Calculated properties

DFT-PBEsol run on Al5P3As2 (R3m), +3% biaxial strain parallel to (0001) finished: volume = 22.4 Å³/atom
DFT-PBE run on PbGe2SiO8 (C2), ε_[100] = +1%, uniaxial finished: volume = 16.4 Å³/atom
optB88-vdW run on VMgAsO6 (Cm) finished: volume = 11.4 Å³/atom
RPBE run on Ta2O5 (Cmmm) finished: volume = 14.3 Å³/atom; vs expt.: Ta2O5 (Pmmm): volume 12.73 Å³/atom (diffraction)
MACE-MPA-0 (machine-learned potential) run on PdTaGe (P-62m) finished: volume = 15.9 Å³/atom
PET-MAD-S 1.6 (machine-learned potential) run on B19 PdTi (Pmma), ε_[010] = +1.5%, uniaxial finished: volume = 15.5 Å³/atom; vs expt.: unstrained PdTi (Pm-3m): volume 16.08 Å³/atom (diffraction)
DFT-r2SCAN run on lacunar spinel AlMo4S8 (F-43m), at p = 1.5 GPa finished: volume = 17.7 Å³/atom; vs expt.: AlMo4S8 (F-43m) at ambient pressure: volume 17.65 Å³/atom (diffraction)
PET-OMat-S+D3(BJ) (machine-learned potential) run on AlB3N4 (Imm2), at p = 2 GPa finished: volume = 9.9 Å³/atom
DFT-PBEsol run on SnGe3Si12 (R3m), -1.5% biaxial strain parallel to (0001) finished: volume = 20.8 Å³/atom
DFT-PBE run on calcite-type FeBO3 finished: volume = 9.2 Å³/atom; vs expt.: volume 8.95 Å³/atom (diffraction)
DFT-PBE run on epsilon-CoSi, ε_[001] = -1%, uniaxial finished: volume = 10.8 Å³/atom
DFT-PBE run on Pb3S2Se (P-3m1) finished: volume = 28.1 Å³/atom